DFT results

Crystal & Symmetry & Theory & Volume [Å³/atom] & experimental value \\
\hline
Aurivillius-phase strontium bismuth niobate & Cmc21 & revTPSS & 13.8 & volume 13.53 Å³/atom (diffraction) \\